Calculated properties

KInO2 (P63/mmc, #194) / SevenNet-0 (machine-learned potential) / bulk elastic modulus 84 GPa
D022 TaAl3 / rSCAN / electronic density of states near the Fermi level (within about 0.4 eV) 0.164 states/eV per atom
TiCo (Pm-3m, #221) / PBEsol / formation energy from the elements -0.38 eV per atom [measured: formation enthalpy = -82.6 kJ/mol, or -0.428 eV/atom (298 K, direct synthesis calorimetry)]
LaYAs2Te2 (P21/m, #11), SL with (m, n) = (2, 2) / PBEsol / formation energy from the elements -1.23 eV per atom
Ca2Sn4Se3S3 (P2/c, #13), SL with (m, n) = (2, 2) / r2SCAN / volume per atom 25.9 A^3/atom
antiperovskite Ba3SnO / r2SCAN / unit cell dimension a 5.465 Å / crystallographic density D_x 5.563 g/cm^3 / average nearest-neighbour interatomic distance 2.959 Å / average bond length from Sn to its 12 closest atoms 3.864 Å [measured: a = 5.448 Å (antiperovskite)]
Pb2Bi2S5, two-dimensional (2D) nanosheet / sX-LDA / CBM depth below vacuum 5.54 eV
NbRu (P4/mmm) / SCAN (remark: doubtful: it includes the strain energy of another functional's geometry) / formation energy from the elements -0.28 eV per atom